* Sr2CuTl2O6 (Cmce): PBE+D3(BJ) density of states within about 0.4 eV of the Fermi energy 0.137 states/eV per atom
* NaInS2 (R-3m, No. 166): PBEsol unit-cell parameter a 3.800 Å, lattice parameter c 19.89 Å, density ρ 4.043 g cm⁻³, average distance from each atom to its closest neighbor 2.694 Å, shortest bond length from In to its first coordination sphere 2.634 Å, d_max from In to its first coordination shell 2.634 Å; vs expt.: a = 3.803, c = 19.89 Å (powder, X-ray diffraction)
* antiperovskite Fe3PdN, +1.5% equibiaxial strain in (001): PBEsol net magnetization 1.61 μB/atom
* SnSi3O8 (Fmm2): WC (remark: doubtful) hole conductivity effective mass (directional harmonic mean) 1.868 m_e
* MgZnAsF (P3m1, No. 156): PBE+D3(BJ)-ATM computed minimum vertical band gap 0.941 eV
* cubic monostrontium ruthenate: PBE (remark: not the ground state) density ρ 6.263 g cm⁻³, average distance from each atom to its closest neighbor 2.152 Å, unit-cell parameter a 3.974 Å, min. NN distance for Ru 1.987 Å; vs expt.: SrRuO3 (orthorhombic perovskite, Pnma): density 6518 kg/m³, or 6.518 g/cm³
* InS (indium(II) sulfide), two-dimensional structure: PBE+D3 computed bandgap energy 1.86 eV
* Pd3Cu (Cmmm, No. 65): LDA density of states within about 0.2 eV of the Fermi energy 1.097 states/eV per atom
* MoSe2 (molybdenum(IV) selenide), two-dimensional structure: Stillinger-Weber (force field) lowest ω_opt(Γ) (< 0 if imaginary) 166.7 cm⁻¹
* CaCd2P2 (P-3m1, No. 164), at a pressure of 6 GPa: r2SCAN hole conductivity effective mass (directional harmonic mean) 0.218 m_e
* Cd3SeTe2 (P3m1), +2% uniaxial strain along [0001]: r2SCAN mean transverse strain ε_trans -0.602 %
* CoPb3S4 (Cmmm, No. 65): SevenNet-0 (machine-learned potential) (remark: not the ground state; without LO-TO splitting) top zone-centre optical mode 255 cm⁻¹
* ZrC (R-3m): PBEsol ΔEf 0.22 eV atom⁻¹; vs expt.: ZrC (Fm-3m): formation enthalpy -47.7 kcal/mol (298 K)
* PbSnCS (R3m): rev-vdW-DF2 V/N 24.3 A^3/atom
* GePdO2 (P4/mmm, No. 123): MACE-MPA-0 (machine-learned potential) ΔEf -0.48 eV atom⁻¹
* Cd5SeTe4 (I-4), +4.5% uniaxial strain along [110]: PBEsol V/N 32.9 A^3/atom